Simulation summary

Crystal; Symmetry; System; Functional; Remark; Result; measured
tetragonal Cu2HgI4; -; -1.5% [001] uniaxial strain; HSE06; -; theoretical band gap 2.0 eV; Cu2HgI4 (I-42m): band gap = 1.96 eV (film, optical measurement)
Cd3 Mg1 S2 Se2; Fmm2; -; MACE-MPA-0+D3(BJ) (machine-learned potential); -; bulk modulus 50 GPa; -
lanthanum iron zinc oxide (La2FeZnO6); R-3; external pressure of 10 GPa; PBEsol; without LO-TO splitting; highest zone-center phonon 742 cm⁻¹; -
lithium strontium nitride (Li4SrN2); I41/amd; -; PBEsol+D3; -; hole mass (harmonic mean over directions) 4.427 m_e; -
η-AuSn4; Ccce; -3% uniaxial strain along [100]; MACE-MPA-0 (machine-learned potential); without LO-TO splitting; highest zone-center phonon 121 cm⁻¹; -
InAl3P2Sb2; Cm; +2% biaxial strain in the (001) plane, other dimensions held; LDA; -; theoretical smallest direct gap 0.904 eV; -
Mg2Si2P3Bi; C2; -; MS1; -; theoretical smallest direct gap 1.315 eV; -
Ga2 Mn1 S2 Se2; P1; -; PBEsol; -; electron effective mass 0.75 electron masses; -
barium oxide (Ba4O3); P-43m; -; PBEsol; -; volume 31 Å³ per atom; -
CaMn2NAs; Cmcm; -; PBEsol; without LO-TO splitting; highest zone-center phonon 805 cm⁻¹; -
sodium barium silver bromide (NaBa2AgBr6); R3; external pressure of 1 GPa; r2SCAN; -; "lowest optical phonon at the zone centre (negative if imaginary) 43.99 cm⁻¹; mean electronic relative permittivity 3.278; long-wavelength refractive index (mean over directions) 1.810; birefringence (extraordinary less ordinary index) -0.034"; -
ordered BaTe1.5S0.5; P1; -; PBEsol; -; volume 37 Å³ per atom; -
As1 B2 N1; P-4m2; -; rev-vdW-DF2; -; volume 10 Å³ per atom; -
Mg2Y3Zn; P-3m1; -; optB86b-vdW; -; volume 25 Å³ per atom; -
CrB-type ScSi; Cmcm; -; r2SCAN; -; "lattice constant a 3.995 Å; lattice constant b 9.892 Å; lattice constant c 3.661 Å; density 3.354 g/cm³; mean distance to the nearest neighbour 2.600 Å"; a = 3.988, b = 9.882, c = 3.659 Å (powder, experimental cell quoted from ICSD 42946, on the paper's own axes), density = 3.363 g/cm³ (X-ray)
As1 Ga5 P1 Sb3; R3m; (10-10) plane strained biaxially by -0.8%; r2SCAN; -; "lattice constant c 50.80 Å; density 5.317 g/cm³; mean distance to the nearest neighbour 2.495 Å; shortest distance from P to its first shell of neighbours 2.350 Å; longest distance from P to its first shell of neighbours 2.512 Å; strain normal to the (10-10) plane 0.553 %"; -
lithium thallium gallium telluride (Li2TlGaTe4); I-4; -; LDA; -; hole mass (harmonic mean over directions) 0.369 m_e; -
ordered Mg0.75Zn0.25Te; R-3m; -; HISS+SOC; -; theoretical smallest direct gap 0.729 eV; -
Al3 As1 Ga1 Sb3; Pmm2; (100) plane strained biaxially by -1.5%; r2SCAN; -; lowest optical phonon at the zone centre (negative if imaginary) 63.64 cm⁻¹; -
intermetallic Ti4Pd; I4/mmm; -; EAM (force field); doubtful: it relaxed to a cell whose proportions differ from the given one's by over 8%; volume 17 Å³ per atom; -
potassium cobalt oxide (KCoO2); P4/nmm; (001) plane strained biaxially by +1%; B3LYP; not the ground state; volume 15 Å³ per atom; unstrained KCoO2 (P4/nmm): volume = 14.36 Å³/atom (diffraction)
Sr2BiSb2; Immm; on the lattice of Ba2BiSb2; TM; -; density of states within about 0.2 eV of the Fermi level 0.435 states/eV per atom; -
intermetallic SrPtCu4; P-6m2; -; PET-OMAD-S (machine-learned potential); -; "elastic constant C44 49.49 GPa; Poisson's ratio (Hill average) 0.318; longitudinal speed of sound in a polycrystal 4.196 km/s; transverse speed of sound in a polycrystal 2.170 km/s; elastic Debye temperature 287.5 K"; -
Li2CdTi6C3; Cm; -; HSE06; -; volume 15 Å³ per atom; -
MnPd2Sn; Fm-3m; -; PBEsol; without LO-TO splitting; highest zone-center phonon 182 cm⁻¹; -
cadmium zinc indium oxide (CdZnIn4O8); R3m; -; PBEsol; -; "shear modulus (Hill average) 43.91 GPa; Young's modulus (Hill average) 119.8 GPa; elastic constant C11 229.9 GPa; elastic constant C12 120.6 GPa; elastic constant C13 104.1 GPa"; -
As1 Ca2 Na2 P1; P-4m2; -; PBEsol; -; formation energy -0.8 eV per atom; -
ordered Ca2Sb0.5As0.5; P4/mmm; -; PET-OMat-S (machine-learned potential); -; bulk modulus 36 GPa; -
Ge1 Sb4 Si1 Zn2; I-42m; -; r2SCAN; -; volume 28 Å³ per atom; -
F1 Na3 Te1; Pm-3m; (001) plane strained biaxially by -2.4%; HSE06; -; theoretical band gap 3.2 eV; -
intermetallic BaAu2Ga2; I4/mmm; -; LDA; -; lowest optical phonon at the zone centre (negative if imaginary) 60.31 cm⁻¹; -
C1 Sc3 Si1; Pm-3m; -; LDA; -; density of states within about 0.4 eV of the Fermi level 0.420 states/eV per atom; -